First-principles data

NaCoF3 in Cmcm; HSE06; calculated min. direct gap 5.00 eV
Ag7S2BrCl2 in Imm2; HSE06; calculated min. direct gap 2.35 eV; calculated SOC-corrected band gap 1.56 eV
triclinic Cu2AuF6 in P-1, #2; HSE06; calculated min. direct gap 0.75 eV
hexagonal FrGaGe in P-6m2, #187; HSE06; calculated min. direct gap 0.43 eV; calculated SOC-corrected band gap 0.00 eV
monoclinic C13H11F6N4P in P2_1/m, #11; HSE06; calculated min. direct gap 4.38 eV; calculated SOC-corrected band gap 4.35 eV
monoclinic ZnAl4O7 in C2/c, #15; HSE06; calculated min. direct gap 5.85 eV; calculated SOC-corrected band gap 5.84 eV
Ba5Cr5O14 in C2/m; HSE06; calculated min. direct gap 1.89 eV
tetragonal Cs2ZrIBr5 in I4mm, #107; HSE06; calculated min. direct gap 3.24 eV; calculated SOC-corrected band gap 2.97 eV; calculated direct band gap with SOC 2.97 eV
tetragonal KRaBiO4 in I4mm, #107; r2SCAN; calculated min. direct gap 1.80 eV; calculated SOC-corrected band gap 1.39 eV
rhombohedral PaOCl in R-3m, #166; HSE06; calculated min. direct gap 1.21 eV
monoclinic TlCoGaF6 in C2, #5; HSE06; calculated min. direct gap 5.12 eV; calculated SOC-corrected band gap 5.12 eV
monoclinic LuFe2O4 in Pm, #6; HSE06; calculated min. direct gap 1.58 eV [measured: LuFe2O4 (R-3m): optical gap = 0.5 eV (roughly, the onset of charge transfer from Fe²⁺ to Fe³⁺, at an unstated temperature, from optical transmittance, on a single crystal)]